Calculated properties

compound  space group  system  observed  theory  remark  calculated band gap E<sub>g</sub> [eV]
In3GaTe2Se2  Pm  -  -  HSE06+D3  doubtful: the cell may not be fully relaxed  1.0
Mg<sub>4</sub>SnS<sub>3</sub>Te<sub>2</sub>  Cm  -  -  SCAN  -  0.9
Hf<sub>4</sub>AlGaS  P-1  -  -  optB88-vdW  -  0.0
stishovite (SiO2)  P42/mnm  -  optical gap 8.75 eV (single crystal, 290 K, optical absorption threshold)  GW (G₀W₀@HSE06)  -  9.1
Ti<sub>2</sub>Pd  -  (101)-cut slab, approximately 12 Å thick, with Mg on the outermost Ti sites  -  DFT (PBEsol)  -  0.0
LaAlWO<sub>6</sub>  P312  (11-20) slab, film thickness 5.1 Å  -  HISS+SOC  -  5.3
Sc<sub>3</sub>BiTe<sub>2</sub>  I4/mmm  (110) slab, film thickness 5.8 Å  -  HSE06 hybrid DFT  -  0.0
Au3In3Sn2  -  (110) film, about 10 Å thick ({110} on the underlying tetragonal axes)  -  r2SCAN meta-GGA  -  0.0